## trigonal Ge2Si3C5 (P3m1, #156), (0001) in-plane biaxial strain of -3%
GFN1-xTB (tight binding) results
theoretical band gap: 2.52 eV

## tetragonal AlGa2As3 (I-4m2, #119)
HSE06@PBE results
theoretical band gap: 1.63 eV

## hexagonal lanthanum(III) oxide (P-3m1, #164), (0001) in-plane biaxial strain of +2%
GW (G0W0@PBE) results
theoretical band gap: 4.93 eV
measured: unstrained La2O3 (P-3m1): band gap = 6.0 eV

## TiNbO4 (P-4m2), at 1.5 GPa
PW91 results
theoretical band gap: 0.00 eV

## trigonal GaIn2N3 (P3m1, #156), strained +4.5% in shear between [1-100] and [0001]
GGA-PBE results
theoretical band gap: 0.21 eV

## orthorhombic Ge2SSe (Pmn21, #31), (010) in-plane biaxial strain of -0.5%
GLLB-SC results
theoretical band gap: 1.23 eV
measured: unstrained Ge2SSe (alloy, Pnma): band gap = 1.28 eV (optical absorption)

## hexagonal SnSSe (P-6m2, #187)
HSE results
theoretical band gap: 0.00 eV
measured: SnSSe (alloy, P-3m1): band gap = 1.59 eV (nanostructure, diffuse reflectance)

## orthorhombic Ti3ZrO8 (C222, #21), uniaxial strain ∥ [010]: +1.5%, transverse dimensions constant
r2SCANh results
theoretical band gap: 3.48 eV

## MoTiTe4, freestanding sheet, uniaxial strain of -2% parallel to the shortest primitive vector
rev-vdW-DF2 results
theoretical band gap: 0.00 eV

## BaCaPt3O8 (R3m)
GGA-PBEsol results
theoretical band gap: 0.50 eV

## Zn4S3Te (Cm)
GGA-PBEsol results
theoretical band gap: 0.83 eV

## MgZn3O4 (P3m1), +2.4% biaxial strain in the (0001) plane, other dimensions held
PBE0+D3(BJ) results
theoretical band gap: 3.43 eV
measured: Mg0.25Zn0.75O (alloy, wurtzite, P63mc): band gap = 3.8 eV (film, 300 K, optical absorption)

## ilmenite sodium niobium oxide
HSE06@PBE results
theoretical band gap: 6.10 eV
measured: NaNbO3 (Pbcm): band gap = 3.26 eV

## LaBiAl2O6 (P4/nbm)
PBE+D3 results
theoretical band gap: 2.82 eV

## monoclinic GaInP2 (Cm, #8)
PBE0@PBE results
theoretical band gap: 2.15 eV
measured: GaInP2 (phase not stated): band gap = 1.86 eV (lattice-matched to GaAs; varies with ordering)

## monoclinic Sn2Ge3S2Te3 (Cm, #8), -2.4% strain applied along the [010] axis
PBE0@PBE results
theoretical band gap: 1.10 eV